crystal & space group & system & method & remark & result & experiment \\
\hline
W4Se7Te & Pm & - & r²SCAN+rVV10 & - & calculated band gap 1.0 eV & - \\
ReRu & Pm-3m & - & optB86b-vdW & doubtful: it includes the strain energy of another functional's geometry & energy relative to the P3m1 structure 629.7 meV/atom & - \\
K3TeF & Pm-3m & +2.4% biaxial strain in the (001) plane, other dimensions held & PBE+D3(BJ) & - & electron effective mass 0.27 m_e & - \\
orthorhombic Ga1 Ta1 & Cmmm & -3% strain applied along the [010] axis & LDA & - & density of states within about 0.2 eV of the Fermi level 0.355 states/eV per atom; mean Fermi velocity 5.859 10⁵ m/s; uniaxial stress, positive in tension -4.226 GPa & - \\
trigonal ordered W$_{0.5}$Mo$_{0.5}$S$_{0.75}$Se$_{1.25}$ & P3m1 & - & PBE+D3(BJ) & - & formation energy -0.8 eV/atom & - \\
rhombohedral As1 Na1 Se1 Te1 & R3m & - & PBE & doubtful & hole mass (harmonic mean over directions) 0.517 m_e & - \\
tetragonal Ga1 Nb1 O7 Sr3 & I4mm & ε$_{biax}$ = -1% in the (001) plane & PBEsol & - & energy relative to the unstrained cell 2.281 meV/atom; mean in-plane stress, positive in tension -2.588 GPa & - \\
monoclinic Bi1 Hf2 Li1 O6 & C2/m & ε$_{biax}$ = -1.6% in the (001) plane & PBE & - & electron effective mass 1.54 m_e & - \\
rhombohedral Fe2 O6 Pb1 Sn1 & R3 & - & PBE & - & lattice constant a 5.460 Å; lattice constant c 14.40 Å; density 7.150 g/cm³; mean distance to the nearest neighbour 2.023 Å & - \\
tetragonal ordered Zn$_{0.5}$Cd$_{0.5}$Te & P$\bar{4}$m2 & +3.6% biaxial (001) strain at constant perpendicular cell length & PBE & - & energy relative to the unstrained cell 21.64 meV/atom; mean in-plane stress, positive in tension 2.677 GPa & - \\
tetragonal Hf1 Ru2 Si2 Sr1 & P4mm & - & PBE & - & formation energy -0.5 eV/atom & - \\
monoclinic Ge1 O7 Si1 Y2 & Cm & - & PBE & doubtful & hole mass (harmonic mean over directions) 2.858 m_e & - \\
rhombohedral Ga1 P1 S1 Zn1 & R3m & - & WC & - & volume 20 Å³/atom & - \\
tetragonal CaTiO$_{3}$ perovskite & - & - & SevenNet-l3i5 (machine-learned potential) & - & energy relative to the Cmcm structure 7.23 meV/atom & - \\
monoclinic As1 B2 Ga1 N4 & Pm & - & MACE-MPA-0 (machine-learned potential) & - & formation energy -0.1 eV/atom & - \\
trigonal As1 Bi1 Ge2 Te5 & P3m1 & ordered P3m1 structure with 10% unlike-atom pairs & HSEsol & doubtful: it includes the strain energy of another functional's geometry & energy relative to the P3m1 order with 20% unlike pairs 17.83 meV/atom & - \\
15R-ZnS & - & input structure: variant 2 in space group R3m & TPSS & doubtful: it includes the strain energy of another functional's geometry & formation energy -0.8 eV/atom & ZnS (zinc blende, F-43m): formation enthalpy = -49.2 kcal/mol (298 K) \\
orthorhombic Cr1 Sb2 & Pnn2 & under uniaxial strain of -3.6% in the [010] direction, other dimensions fixed & PBEsol & - & magnetic moment 0.0 μB/atom & unstrained Cr1 Sb2 (I4/mcm): saturation moment per atom = 0.4 μB (saturation moment) \\
Fe$_{2}$W Laves phase & - & - & PBEsol & doubtful & magnetic moment 0.4 μB/atom & - \\
hexagonal As1 Cu1 Na1 & P6$_{3}$/mmc & - & SevenNet-l3i5 (machine-learned potential) & - & lowest optical phonon at the zone centre (negative if imaginary) 49.15 cm⁻¹ & - \\
Ge3Si11 & Imm2 & +1.5% uniaxial strain along [100] & r²SCAN & - & electron effective mass 0.29 m_e & - \\
orthorhombic Al3 B5 N8 & Pmm2 & external pressure of 8 GPa & rev-vdW-DF2 & - & lattice constant a 5.397 Å; lattice constant b 5.763 Å; lattice constant c 4.796 Å; density 2.750 g/cm³; mean distance to the nearest neighbour 1.501 Å; shortest distance from B to its first shell of neighbours 1.378 Å & - \\
cubic Ir1 Si2 & Fm$\bar{3}$m & under uniaxial strain of +2.4% in the [001] direction, other dimensions fixed & rSCAN & - & density of states within about 0.2 eV of the Fermi level 0.336 states/eV per atom; mean Fermi velocity 8.280 10⁵ m/s & - \\
tetragonal Ag1 Mg2 Pd1 & P4/mmm & ε$_{biax}$ = +3.6% in the (110) plane & r²SCAN & - & lowest optical phonon at the zone centre (negative if imaginary) 79.42 cm⁻¹ & - \\